crystal & symmetry & system & measured & functional & remark & result \\
\hline
As₂In₄PSb & I4̄ & - & - & PBEsol & without LO-TO splitting & top zone-centre optical mode 293 1/cm \\
TaTi3Si2Ge2 & Pm & - & - & SevenNet-0 (machine-learned potential) & - & enthalpy of formation -0.64 eV/atom \\
barium silicofluoride & Fm3̄m & - & - & r2SCAN & - & theoretical direct band gap 7.773 eV \\
Sr2IrH5 & I4mm & +3.6% uniaxial strain along [001], other dimensions held & - & PBEsol & - & energy difference ΔE with respect to the unstrained lattice 4.297 meV/atom; σ_uniaxial (tensile > 0) 3.195 GPa \\
CdPb₆Se₇ & I4/mmm & - & - & PBE0+SOC & - & volume per atom 28.6 Å^3/atom \\
ε-titanium(II) oxide & - & (101̄0) plane strained biaxially by -2.4%, remaining dimensions unchanged & - & r2SCAN & - & electronic density of states near the Fermi level (within about 0.2 eV) 0.100 states/eV per atom; energy difference ΔE with respect to the unstrained lattice 22.14 meV/atom; average in-plane stress (σxx + σyy)/2 (tensile > 0) -15.17 GPa \\
NaZr2AsTe2 & R-3m & - & - & HISS & without LO-TO splitting & top zone-centre optical mode 261 1/cm \\
AlAs₄GaInV & Pm & - & - & HSE06 & - & theoretical band gap 1.20 eV \\
MgN₄Th₂Zn & Pmm2 & - & - & HSE06 & - & mean interatomic distance between zinc and its 4 nearest neighbouring atoms 2.202 Å \\
OSZn₂ & Pm & - & - & LDA & doubtful: it includes the strain energy of another functional's geometry & alloy formation enthalpy from the R3m parent compounds ZnO and ZnS 75.22 meV/atom \\
Cs₂Pd₂PtSe₄ & Fmmm & biaxially strained by +0.75% in the (010) plane & - & HSE06 & - & theoretical band gap 1.84 eV \\
φ-AgIn₂ & - & biaxially strained by -2% in the (001) plane & - & HSE06 & - & lowest zone-center optical phonon frequency (negative if imaginary) 49.82 1/cm \\
MgCd4Se2Te3 & R3m & - & - & r2SCAN & - & a-axis lattice constant 4.506 Å; lattice constant c 55.11 Å; theoretical density 5.217 g/cm3; ⟨dNN⟩ 2.730 Å \\
Ag₂P₂Zr & P3̄m1 & - & - & PET-OMat-S (machine-learned potential) & - & lowest zone-center optical phonon frequency (negative if imaginary) 85.14 1/cm \\
Ga₃La₂Sc & P4/mmm & - & - & r2SCAN & - & enthalpy of formation -0.63 eV/atom \\
AgC₈CuN₈Ni₂ & Amm2 & - & - & r2SCAN+rVV10 & doubtful & CBM effective mass 1.70 mₑ \\
Lu₂S & P6₃mc & - & - & HSE06 & - & lowest zone-center optical phonon frequency (negative if imaginary) 38.12 1/cm \\
PtNiSi & P3m1 & +1.2% uniaxial strain along [1-100] & - & r2SCAN+SOC & - & volume per atom 13.5 Å^3/atom \\
CaSrTe₂ & R3m & - & - & PET-MAD-S 1.6+D3(BJ) (machine-learned potential) & - & volume per atom 34.5 Å^3/atom \\
Au₂BIn₂ & Immm & keeping the Ir₂In₂B lattice & - & PBEsol & - & electronic density of states near the Fermi level (within about 0.2 eV) 0.375 states/eV per atom \\
wolframite-type nickel(II) molybdate & P2/c & biaxially strained by +2% in the (010) plane & - & optB88-vdW & not the ground state & net magnetization 0.33 μ_B/atom \\
MgSiO3 post-perovskite & Cmcm & -2% uniaxial strain along [010] & unstrained MgSiO3 (enstatite, Pbca): band gap = 8.8 eV (300 K, normal-incidence specular reflectance) & RS-DDH & - & theoretical band gap 8.46 eV \\
Bi₂OS₂ & P4/nmm & [001], [100] shear strain component = +4.5% & Bi2OS2 (P4/nmm): optical gap = 0.99 eV (from a Tauc plot that assumes a direct transition, at an unstated temperature, by diffuse reflectance, on a powder) & HSE12+SOC & - & theoretical band gap 0.70 eV \\
CoGaHgNi & Pmmm & - & - & PBEsol & - & electronic density of states near the Fermi level (within about 0.4 eV) 0.730 states/eV per atom; maximum zone-centre vibrational frequency of the computational cell 257.4 1/cm \\
Al₅As₂Sb₃ & Imm2 & - & - & GAM & - & harmonic average of the effective mass of holes over crystal directions 0.308 mₑ \\
Mo₅Sc & C2/m & biaxially strained by +1.5% in the (001) plane & - & vdW-DF3-opt1 & - & theoretical band gap 0.00 eV \\
CdMgP₄Sn₂ & I4̄ & - & - & PBEsol & without LO-TO splitting & top zone-centre optical mode 360 1/cm \\
scheelite-type BaMoO4 & I41/a & +0.75% biaxial strain in the (001) plane & unstrained BaMoO4 (H0_4 type, I41/a): a = 5.57, c = 12.79 Å; unstrained BaMoO4 (tetragonal, I41/a): density = 5.01 g/cm³ (298 K) & r2SCAN & - & a-axis lattice constant 5.658 Å; lattice constant c 12.66 Å; theoretical density 4.873 g/cm3; ⟨dNN⟩ 1.935 Å; shortest Mo–neighbor distance in the first coordination shell 1.773 Å; distance from molybdenum to the furthest atom in its first coordination sphere 1.773 Å \\
Fe₃O₅Sr₂ & Cmmm & keeping the Sr₂Cu₃O₅ lattice & - & r2SCAN & - & net magnetization 1.09 μ_B/atom \\
Co₆NbTa & Fm3̄m & biaxially strained by +3% in the (110) plane & - & HSE06 & - & theoretical band gap 0.00 eV \\
Ba₂BiO₆Os & R3̄ & +1.5% uniaxial strain parallel to [11̄00] & - & rev-vdW-DF2+SOC & not the ground state & theoretical band gap 0.00 eV \\
AlInS₃ & R3m & - & - & LDA & - & harmonic average of the effective mass of holes over crystal directions 2.018 mₑ \\